{"compound": "trigonal tellurium", "space_group": "#152", "system": "biaxially strained by +0.5% in the (0001) plane", "method": "PBE", "remark": "without LO-TO splitting", "highest optical phonon frequency at Γ [cm⁻¹]": 131, "experiment": "unstrained Te (P3221): highest zone-centre phonon 141 cm⁻¹ (Raman at room temperature)"}
{"compound": "ZrWMo2N4", "space_group": "P-3m1", "system": "+1.2% biaxial strain in the (0001) plane", "method": "PBE", "cell volume per atom [Å^3/atom]": 10.8}
{"compound": "monoclinic lithium tellurite (Li₂TeO₃)", "space_group": "#15", "system": "biaxially strained by -3.6% in the (001) plane", "method": "LDA", "hole effective mass m_h* harmonically averaged over directions [m_e]": 3.501}
{"compound": "WMoP2Cl2", "space_group": "P-6m2", "method": "LDA", "average DOS within approximately ±0.2 eV of the Fermi level [states/eV per atom]": 0.688}
{"compound": "WMo2Si6", "space_group": "C222", "system": "+2% uniaxial strain along [100], other dimensions held", "method": "PBEsol", "mean NN distance [Å]": 2.555, "shortest Si nearest-neighbour distance [Å]": 2.542, "distance from silicon to the furthest atom in its first coordination sphere [Å]": 2.712}
{"compound": "rhombohedral sodium tetrafluoroantimonate(III) (NaSbF₄)", "space_group": "#166", "method": "PBE", "calculated energy gap [eV]": 3.70}
{"compound": "trigonal Ga₃SbAs₂", "space_group": "#156", "method": "PET-OMat-S (machine-learned potential)", "Voigt–Reuss–Hill shear modulus [GPa]": 32.82, "VRH Young's modulus [GPa]": 81.46, "stiffness matrix element C11 [GPa]": 99.63, "stiffness matrix element C12 [GPa]": 30.64, "stiffness matrix element C13 [GPa]": 25.23, "stiffness matrix element C33 [GPa]": 110.4}
{"compound": "orthorhombic AuTe₂Cl", "space_group": "#63", "system": "uniaxially strained by -0.5% along [100]", "method": "PBE", "remark": "doubtful", "average DOS within approximately ±0.2 eV of the Fermi level [states/eV per atom]": 0.102}
{"compound": "CsCl-type rhodium aluminide", "method": "r2SCAN", "average DOS within approximately ±0.2 eV of the Fermi level [states/eV per atom]": 0.235, "mean carrier speed at the Fermi energy [10⁵ m/s]": 6.135, "unscreened plasma energy averaged over polarisation directions [eV]": 4.962, "ρ × λ (directional average) [10⁻¹⁶ Ω m²]": 17.50}
{"compound": "cubic perovskite BaMoO3", "space_group": "Pm-3m", "system": "-1% biaxial strain in the (110) plane", "method": "vdW-DF-C09", "total energy per atom referenced to zero strain [meV per atom]": 2.971, "mean in-plane stress σ_∥ (positive = tensile) [GPa]": -3.624}
{"compound": "Cs3BiCl6", "space_group": "Fm-3m", "method": "r2SCAN", "cell volume per atom [Å^3/atom]": 41.7, "experiment": "Cs3BiCl6 (C2/c): volume 36.04 Å³/atom (diffraction)"}
{"compound": "trigonal gold copper antimonide Au₃Cu₅Sb₈", "space_group": "#164", "system": "+2% biaxial strain parallel to (0001), zero out-of-plane strain", "method": "r2SCAN", "average DOS within approximately ±0.4 eV of the Fermi level [states/eV per atom]": 0.428, "total energy per atom referenced to zero strain [meV per atom]": 9.977, "mean in-plane stress σ_∥ (positive = tensile) [GPa]": 3.783}
{"compound": "MgScSe2I", "space_group": "P2/m", "method": "r2SCAN", "electron effective mass [m_e]": 0.85}
{"compound": "trigonal titanium niobium chromium nitride TiNbCrN₃", "space_group": "#164", "system": "P3̄m1 ordering, 33% unlike pairs", "method": "r2SCAN", "remark": "doubtful: it includes the strain energy of another functional's geometry", "relative energy E_rel (reference: P3m1 ordering) [meV per atom]": 10.17}
{"compound": "tetradymite-type Sb₂SeTe₂", "method": "SevenNet-0+D3(BJ) (machine-learned potential)", "lowest optical phonon frequency at Γ (imaginary shown as negative) [cm⁻¹]": 43.33}
{"compound": "hexagonal hafnium zirconium molybdenum nitride HfZrMo₂N₄", "space_group": "#187", "system": "+2% biaxial strain parallel to (0001), zero out-of-plane strain", "method": "PET-OMat-S (machine-learned potential)", "total energy per atom referenced to zero strain [meV per atom]": 17.56, "mean in-plane stress σ_∥ (positive = tensile) [GPa]": 12.21}
{"compound": "Au8O3S", "space_group": "P-42m", "method": "MACE-MPA-0 (machine-learned potential)", "E_f [eV atom⁻¹]": -0.03}
{"compound": "tetragonal barium zirconium titanium oxide Ba₂ZrTiO₆", "space_group": "#123", "system": "uniaxially strained by -1% along [110]", "method": "PBE", "cell volume per atom [Å^3/atom]": 14.1}
{"compound": "monoclinic palladium gold copper silicide Pd₂Au₃Cu₂Si₃", "space_group": "#10", "system": "uniaxially strained by -1.6% along [010]", "method": "PBEsol", "cell volume per atom [Å^3/atom]": 15.1}
{"compound": "MnO", "space_group": "R-3m", "system": "-1% biaxial strain in the (0001) plane", "method": "rigid-ion Morse (force field)", "cell volume per atom [Å^3/atom]": 10.8, "experiment": "unstrained MnO (Fm-3m): volume 10.96 Å³/atom (diffraction)"}
{"compound": "tetragonal elemental bismuth (Bi)", "space_group": "#129", "method": "MACE-MPA-0 (machine-learned potential)", "cell volume per atom [Å^3/atom]": 34.8, "experiment": "Bi (R-3m): volume 35.38 Å³/atom (diffraction)"}
{"compound": "tetragonal Ru-Ni-Pt compound RuNiPt₂", "space_group": "#123", "system": "using the RuNiCu₂ cell parameters", "method": "LAK", "total magnetic moment per atom [Bohr magnetons per atom]": 0.73}
{"compound": "rhombohedral zirconium hafnium oxide Zr₄HfO₁₀", "space_group": "#166", "system": "biaxially strained by +1% in the (0001) plane", "method": "PBEsol", "a-axis lattice constant [Å]": 3.614, "c-axis lattice parameter [Å]": 43.30, "theoretical density [g/cm3]": 7.156, "mean NN distance [Å]": 2.175, "shortest Hf nearest-neighbour distance [Å]": 2.162, "distance from hafnium to the furthest atom in its first coordination sphere [Å]": 2.201}
{"compound": "tetragonal GST-124 (GeSb₂Te₄)", "space_group": "#119", "method": "PBE", "E_f [eV atom⁻¹]": -0.01, "experiment": "GeSb2Te4 (phase not stated): formation enthalpy -92 kJ/mol"}